Calculated properties

Crystal; Space group; Case; Functional; Remark; Result; measured
Cd4Hg2Se4TeS; Cm; -; PBEsol; -; K0 50 GPa; -
tetragonal PdNb2; P4/nmm; -; PBEsol; -; ΔEf -0.2 eV per atom; -
tetragonal Zn2Hg2CdSe5; I-4m2; -; PBEsol; -; "lowest optical-branch frequency at the BZ center (negative for an imaginary mode) 22.31 cm⁻¹; average κL at 300 K 1.558 W/m·K; lattice thermal conductivity perpendicular to the c axis at 300 K 1.820 W/m·K; direction-averaged lattice contribution to the thermal conductivity at 300 K with every element isotopically pure 1.575 W/m·K"; -
tetragonal Zn2V6C; I4/mmm; -; PBEsol; -; lowest optical-branch frequency at the BZ center (negative for an imaginary mode) 85.38 cm⁻¹; -
trigonal AlB2N3; P3m1; at 1.5 gigapascals; HSE06; -; calculated Eg (direct) 5.800 eV; -
monoclinic Nb2MoN3; Cm; -; PET-OMAD-S (machine-learned potential); -; K0 311 GPa; -
tetragonal Pt6SiGe; I-42m; -; MACE-MPA-0 (machine-learned potential); -; ΔEf -0.4 eV per atom; -
tetragonal InCu2Rh; P4/mmm; -; LDA; without LO-TO splitting; highest Γ-point phonon frequency 238 cm⁻¹; -
monoclinic NaICl2; C2/c; -1% isotropic strain within the (001) plane; r2SCAN; -; lowest optical-branch frequency at the BZ center (negative for an imaginary mode) 29.32 cm⁻¹; -
orthorhombic TiWSi2; Imm2; -; r2SCAN; -; "N(E) within ~0.2 eV of EF 0.334 states/eV per atom; average electron speed at the Fermi level 5.644 10⁵ m/s; directionally averaged bare plasma frequency 4.650 eV; ρ0λ averaged over transport directions 14.83 10⁻¹⁶ Ω m²"; -
Ga3Al3Te2SeS3; P31m; -; rVV10; -; "reciprocal of the direction-averaged inverse hole effective mass 0.497 mₑ; isotropic shear modulus μ (Hill approximation) 15.80 GPa; VRH Young's modulus 40.32 GPa; highest Gamma-point phonon wavenumber of the calculated cell 386.5 cm⁻¹; excess enthalpy over a mechanical mixture of P3m1 GaAlTeS and P3m1 GaAlSeS -1.246 meV/atom; Poisson's ratio from the Hill-averaged bulk and shear moduli 0.276"; -
tetragonal AgCu2Nb; P4/mmm; -; PET-OMAD-S (machine-learned potential); -; ΔEf 0.1 eV per atom; -
rhombohedral Bi2Al5AsSb2; R3m; -; PBEsol; -; ΔEf -0.1 eV per atom; -
monoclinic Ni6PtPd2Mn3; C2/m; -; HSE06; doubtful: the cell isn't fully relaxed; "N(E) within ~0.4 eV of EF 0.339 states/eV per atom; spin polarization P close to the Fermi level -32.51 %; max. atomic spin moment ms 4.280 μB; excess enthalpy over a mechanical mixture of P4/mmm MnPtNi2 and P4/mmm MnPdNi2 5.007 meV/atom"; -
trigonal Sc2O2Se; P-3m1; -; r2SCAN; -; electron effective mass m* 0.77 mₑ; -
ScZrRuCu; F-43m; on the lattice of ScZrRuIr; sX-LDA; -; calculated bandgap 0.0 eV; -
NbRuIrCo; Pmmm; -; PBEsol; -; ΔEf -0.3 eV per atom; -
tetragonal MoTiGe; P4/nmm; -; LDA; -; calculated bandgap 0.0 eV; -
monoclinic Ga2S3; -; -1% uniaxial strain parallel to [010]; HSE06; -; lowest optical-branch frequency at the BZ center (negative for an imaginary mode) 72.80 cm⁻¹; -
monoclinic HfPbO3; P21/m; -; PBEsol; -; ΔEf -2.6 eV per atom; -
hexagonal close-packed Al; -; -1.6% uniaxial strain parallel to [0001]; EAM (force field); -; "E_strained − E_unstrained 0.591 meV/atom; stress along the uniaxial loading direction (positive for tension) -0.679 GPa"; -
trigonal VTiZr4N6; P3m1; -; HSE06; -; N(E) within ~0.4 eV of EF 0.353 states/eV per atom; -
triclinic ZnGeO3; P-1; -; MACE-MPA-0 (machine-learned potential); -; volume per atom 15 Å3/atom; -
trigonal Nb6CN5; P-31m; -; PBEsol; -; volume per atom 11 Å3/atom; -
hexagonal CoTlCl3; P63/mmc; -1.6% isotropic strain within the (10-10) plane; LDA+U; -; calculated bandgap 0.0 eV; -
orthorhombic SnO2; Pnma; -; MS-B86bl; -; ΔEf -1.4 eV per atom; SnO2 (cassiterite, P42/mnm): formation enthalpy -580.8 kJ/mol (298 K)
tetragonal CuPtAg; P4/nmm; -; HSE06; -; volume per atom 15 Å3/atom; -
hexagonal ZnTe; P63mc; +1.2% isotropic strain within the (0001) plane; r2SCAN; -; "a-axis length 4.365 Å; c-axis lattice parameter 7.054 Å; mass density 5.507 g/cc; average nearest-neighbor distance 2.656 Å; distance from zinc to the closest atom in its first coordination shell 2.656 Å; maximum distance from Zn to its first-shell neighbors 2.666 Å"; "unstrained ZnTe (hexagonal high-temperature form, P63mc): a = 4.31, c = 7.09 Å (high-temperature form, above 430 C); unstrained ZnTe (zincblende, F-43m): density 5.65 g/cm³ (300 K)"
hexagonal CuYGe; P63mc; -; r2SCAN; doubtful; calculated bandgap 0.0 eV; -
orthorhombic LuGeNO2; Imma; -; MACE-MPA-0 (machine-learned potential); -; lowest optical-branch frequency at the BZ center (negative for an imaginary mode) -129.5 cm⁻¹; -
rhombohedral NbKO3; -; -; PBEsol; without LO-TO splitting; highest Γ-point phonon frequency 568 cm⁻¹; highest zone-centre phonon 600 cm⁻¹ (A1(TO) frequency)
orthorhombic Al3In3Y2; Pmmm; -; PBEsol; -; "N(E) within ~0.2 eV of EF 0.426 states/eV per atom; isotropic shear modulus μ (Hill approximation) 46.71 GPa; VRH Young's modulus 114.7 GPa; Poisson's ratio from the Hill-averaged bulk and shear moduli 0.227; polycrystalline longitudinal sound velocity 4.741 km/s; polycrystalline shear wave velocity 2.816 km/s"; -